First-principles data

Within DFT (PBEsol), the (11-20) surface of SnGeSiO6 (P312) (4.8 Å film) is found to have a theoretical lowest direct band-gap energy E_dir of 1.692 eV.
Within HSEsol, a free-standing 2D crystal of NbTe2 (P-6m2) (2 layers) is found to have an average DOS within approximately ±0.2 eV of the Fermi level of 0.794 states/eV per atom.
MnSe (P63/mmc) was studied in DFT-LDA (remark: not the ground state), where its average DOS within approximately ±0.4 eV of the Fermi level equals 1.017 states/eV per atom, its spin polarization around the Fermi energy equals -29.86 % and its largest single-site spin moment (m_max) equals 3.280 μB.
MnAg3Se4(100) surface (I-42m) (8.8 Å film) was studied in r2SCAN meta-GGA, where its magnetic moment equals 0.3 μB per atom.
Co3PdNi2 (P4/mmm) was studied in PET-OMat-S (machine-learned potential), where its V/N equals 12 Å³ per atom.
A neutral Zr vacancy (site 3 of 4) in Zr3CN2 (P-6m2) (36-atom cell, from the pure elements) was studied in PET-OMat-S (machine-learned potential), where its formation energy equals 7.5 eV.
tetragonal Cs2AgF4(001) surface (14.4 Å film) was studied in PET-MAD-S 1.6 (machine-learned potential), where its surface energy γ equals 0.1 J m-2.
Within HSEsol+SOC, the (100) surface of YTaGe (P4/nmm) (4.0 Å film) is found to have an average DOS within approximately ±0.2 eV of the Fermi level of 0.758 states/eV per atom.
Within HSE06 hybrid DFT, the point defect Al_Ge in ZnInGeN3 (P21) (1 in 6) (remark: doubtful: it includes the strain energy of another functional's geometry) is found to have a substitution energy E_sub of 0.0 eV.
Within DFT (PBEsol), the neutral point defect V_Ga (site 2 of 3) in Ga2AlP3 (P-4m2) (48-atom cell, from the pure elements) is found to have a formation energy of 4.4 eV.
KRbCd2Ir2Cl12 (C2) was studied in DFT (PBEsol), where its formation energy referenced to the P312 phases of RbCdIrCl6 and KCdIrCl6 equals 1.113 meV/atom.
The (11-20) surface of W2Al (P-3m1) (11.1 Å film) was studied in r²SCAN+SOC, where its vacuum work function equals 4.9 eV.
beta-cristobalite SiO2 (I-42d) was studied in WC, where its V/N equals 14 Å³ per atom. As measured, SiO2 (P3221) has a volume of 12.57 Å³/atom (diffraction).
ZrTiAs2Te2 (Imm2) was studied in PET-OMAD-S (machine-learned potential), where its V/N equals 21 Å³ per atom.
TiMo4(0001) surface (R-3m) (4.5 Å film) was studied in DFT (PBEsol), where its average DOS within approximately ±0.2 eV of the Fermi level equals 1.389 states/eV per atom.
Within r2SCAN meta-GGA, MgYPt2Si2(11-20) surface (P-3m1) (4.2 Å film) is found to have an average DOS within approximately ±0.2 eV of the Fermi level of 0.567 states/eV per atom.
A neutral O vacancy (next to 1 Hf and 2 Ti) in Hf2TiGeO8 (Pmmm) (36-atom cell) was studied in r²SCAN+D3(BJ) (remark: doubtful: the moment doesn't fit the electron count, so bands are partly filled on this k-mesh), where its total spin magnetic moment of the cell equals 0.777 μB and its largest single-site spin moment (m_max) equals 0.429 μB.
Sn2GeSi (Pm) was studied in r2SCAN meta-GGA, where its a equals 7.436 Å, its unit cell dimension b equals 4.291 Å and its unit-cell parameter c equals 10.52 Å.
SrRh2O6(11-20) surface (P-31m) (5.2 Å film) was studied in r²SCAN+D3(BJ)-ATM, where its electron affinity χ equals 4.9 eV.
The point defect Pb_In (next to 9 In) in CoIn8 (P31m) (1 in 24) was studied in vdW-DF-cx (remark: doubtful: it includes the strain energy of another functional's geometry), where its substitution energy E_sub equals 0.1 eV.
Within HSE06 hybrid DFT, Cu substituting for Cr in Ta2CrC3 (P-3m1) (1 in 8) is found to have a substitution energy E_sub of 3.6 eV.
Within DFT (PBEsol), NiCo3Ru (Cmcm) is found to have an average distance from Co to its 12 nearest neighbors of 2.490 Å.
Within PET-OMAD-S (machine-learned potential), the neutral point defect V_Ga in Mg4RhGa (I4/mcm) (24-atom cell, from the pure elements) is found to have a formation energy of 1.4 eV.
The point defect Pd_Ni (site 2 of 2) in Co7Ni2Cu (P3m1) (25% Pd) was studied in HSE06 hybrid DFT, where its average DOS within approximately ±0.4 eV of the Fermi level equals 0.352 states/eV per atom, its spin polarization around the Fermi energy equals -38.62 %, its total spin magnetic moment of the cell equals 29.88 μB and its largest single-site spin moment (m_max) equals 2.143 μB.